## chalcopyrite copper gallium telluride
r²SCAN results
enthalpy of formation: -0.3 eV/atom
experiment: formation enthalpy -168.2 kJ/mol, or -0.4358 eV/atom

## Mn2FeGa3 (#123)
r²SCAN results
enthalpy of formation: -0.2 eV/atom

## Sc3ZnC (#221)
r²SCAN results
enthalpy of formation: -0.5 eV/atom

## Ti6TlSb (#200)
r²SCAN results
enthalpy of formation: -0.2 eV/atom

## Ca3LaCr2Ti2O12 (#6)
r²SCAN results
enthalpy of formation: -3.2 eV/atom

## zinc chromite (ZnCr2O4) (#227)
HSE results
enthalpy of formation: -2.2 eV/atom
experiment: formation enthalpy -1539 kJ/mol, or -2.279 eV/atom (third-law analysis of published high-temperature equilibria)

## K6MgH8 (Fm-3m)
r²SCAN results
enthalpy of formation: -0.3 eV/atom

## LiCaSb (#216)
r²SCAN results
enthalpy of formation: -1.0 eV/atom

## rock-salt InP (Fm-3m)
r²SCAN results
enthalpy of formation: -0.1 eV/atom
experiment: InP (F-43m): formation enthalpy -88.7 kJ/mol (298 K)

## Cs2SnO2 (#2)
r2SCAN+rVV10 results
enthalpy of formation: -1.6 eV/atom

## HfTa3C2 (#164)
r²SCAN results
enthalpy of formation: -0.7 eV/atom

## HfWO4 (#13)
r²SCAN results
enthalpy of formation: -2.7 eV/atom

## Fe2Be (#140)
r²SCAN results
enthalpy of formation: -0.1 eV/atom

## Ti2Sn3O10 (#35)
HSE results
enthalpy of formation: -2.3 eV/atom

## HfGeO4 (I41/a)
r2SCANh results
enthalpy of formation: -2.9 eV/atom

## YZnPO (#166)
r²SCAN results
enthalpy of formation: -2.1 eV/atom

## Cu4MnSe4 (I-42m)
HSEsol results
enthalpy of formation: -0.4 eV/atom

## V5GaC2 (#38)
r²SCAN results
enthalpy of formation: -0.4 eV/atom

## Zr2Co2Zn (#71)
r²SCAN results
enthalpy of formation: -0.3 eV/atom

## La2CCl (#166)
r2SCAN+rVV10 results
enthalpy of formation: -1.3 eV/atom

## AuGa (#62)
LDA results
enthalpy of formation: -0.3 eV/atom

## LaV3O9 (C2221)
HSEsol results
enthalpy of formation: -2.7 eV/atom

## L12 Ni3Sn (#221)
r²SCAN results
enthalpy of formation: -0.1 eV/atom
experiment: Ni3Sn (MgCd3 type, P63/mmc): formation enthalpy -24.6 kcal/mol, or -0.267 eV/atom (298 K)

## strontium manganese pyrophosphate (SrMnP2O7) (#14)
r2SCAN+U results
enthalpy of formation: -2.8 eV/atom